Simulation summary

Formula; Symmetry; Case; Theory; Remark; Result; expt.
PdAu3Sn; P3m1; (0001) in-plane biaxial strain of -2.25%, no out-of-plane cell relaxation; r²SCAN; doubtful; energy relative to the unstrained cell 17.72 meV/atom; -
TaSeTe; P-6m2; -; GGA-PBEsol; -; density of states within about 0.2 eV of the Fermi level 0.995 states/eV per atom; -
CaSc2TiO6; Imm2; -; rigid-ion Morse (force field); -; volume 12.2 Å³/atom; -
ZrSiSe4; Cmmm; -; SevenNet-l3i5 (machine-learned potential); -; volume 24.2 Å³/atom; -
Nb3Ru6Co2Ni; Pmm2; -; GGA-PBEsol; doubtful: it includes the strain energy of another functional's geometry; energy of formation -0.15 eV/atom; -
B6P; R-3m; at 3 GPa; PET-OMat-S (machine-learned potential); -; volume 8.6 Å³/atom; -
hexagonal WO3; P6/mmm; -; GGA-PBEsol; -; volume 15.1 Å³/atom; volume = 14.99 Å³/atom (diffraction)
InSb3Se2Te4; R3m; -; PBE+D3(BJ); -; volume 29.2 Å³/atom; -
Ga2ScBN4; P-6m2; -; MACE-MPA-0 (machine-learned potential); doubtful: it includes the strain energy of another functional's geometry; energy of formation 0.06 eV/atom; -
SnO2; P42/nmc; pressure: 2 GPa; rigid-ion Morse (force field); -; lowest optical phonon at the zone centre (negative if imaginary) 40.00 cm⁻¹; -
Nb2TiVO8; Cm; -2.4% biaxial strain parallel to (001); HSE06; -; largest spin moment on one atom 1.388 μB; -
8H-SiC; P63mc; +0.8% biaxial strain parallel to (0001); GFN1-xTB (tight binding); -; "hole mass (harmonic mean over directions) 0.889 m_e; energy relative to the unstrained cell 2.195 meV/atom; mean in-plane stress, positive in tension 3.839 GPa"; unstrained SiC (alpha, wurtzite, P63mc): hole mass = 1 m_e (300 K)
InGaAlSb3; Cm; -; GGA-PBEsol; -; "shear modulus (Hill average) 26.58 GPa; Young's modulus (Hill average) 67.58 GPa; Poisson's ratio (Hill average) 0.271; Vickers hardness (empirical estimate) 4.014 GPa; longitudinal speed of sound in a polycrystal 4.030 km/s"; -
PtCuIn; F-43m; -; GGA-PBE; without LO-TO splitting; top optical phonon 215 cm-1; -
GaAlAs2; P3m1; -; GW (G0W0 from PBE); -; theoretical smallest direct gap 1.520 eV; -
Cr2F3Cl3; -; nanosheet; HSE03; -; largest spin moment on one atom 2.910 μB; -
Hf2TiMoSi4; Pm; +2% biaxial strain parallel to (001); GGA-PBE; -; "density of states within about 0.2 eV of the Fermi level 0.617 states/eV per atom; energy relative to the unstrained cell 9.866 meV/atom; mean in-plane stress, positive in tension 4.853 GPa"; -
face-centered cubic Pt; -; -; TPSS; -; volume 15.3 Å³/atom; volume = 15.08 Å³/atom (diffraction)
Cu6Sn5; C2/c; -; LDA; -; volume 16.8 Å³/atom; volume = 17.78 Å³/atom (diffraction)
Ba2ZrTiO6; P4/mmm; -; PBEsol0; -; theoretical band gap 3.99 eV; Ba2ZrTiO6 (alloy, Pm-3m): band gap = 3.3 eV (diffuse reflectance)
MnFePtNi9; P4mm; -; GGA-PBEsol; -; "density of states within about 0.4 eV of the Fermi level 1.159 states/eV per atom; spin polarisation near the Fermi level -38.65 %; largest spin moment on one atom 3.259 μB"; -
anatase TiO2; I41/amd; -3% biaxial strain parallel to (100); GGA-PBE; -; mean electron mass 0.56 m_e; unstrained TiO2 (anatase, I41/amd): electron mass = 1 m_e (approximate)
RhO2; P42/mnm; +0.75% uniaxial strain along [110]; LDA; -; volume 10.1 Å³/atom; -
InAl2As3; P3m1; -; r²SCAN; -; mean electron mass 0.10 m_e; -
In2GaPAs2; I-4m2; -; PBE+D3(BJ); -; energy of formation -0.21 eV/atom; -
AgCrSnO4; Imma; -; r²SCAN; -; largest spin moment on one atom 2.930 μB; -
Al2PAs; P3m1; -; GGA-PBEsol; -; volume 21.7 Å³/atom; -
TiGeSi2N4O2; P1; uniaxially strained by -1% along [010]; GGA-PBE; -; volume 13.7 Å³/atom; -
CaGa2Al2; Imm2; on the lattice of SrGa2Al2; GGA-PBE; -; density of states within about 0.2 eV of the Fermi level 0.251 states/eV per atom; -
Al4Se3S; P3m1; -; PBE+D3(BJ); -; volume 23.7 Å³/atom; -
NaBaZrBiO6; P4/nmm; uniaxially strained by -1.5% along [110]; r²SCAN; -; "lattice constant a 5.851 Å; lattice constant c 8.392 Å; density 6.434 g/cm³; mean distance to the nearest neighbour 2.232 Å; shortest distance from O to its first shell of neighbours 2.013 Å; longest distance from O to its first shell of neighbours 2.184 Å"; -
spinel HgCr2S4; -; uniaxially strained by -2% along [001]; GGA-PBEsol; -; "density of states within about 0.4 eV of the Fermi level 0.093 states/eV per atom; spin polarisation near the Fermi level 39.55 %; largest spin moment on one atom 2.647 μB; energy relative to the unstrained cell 1.401 meV/atom; uniaxial stress, positive in tension -1.173 GPa"; unstrained HgCr2S4 (Fd-3m): ordered moment = 2.71 μB (for Cr, 4.2 K)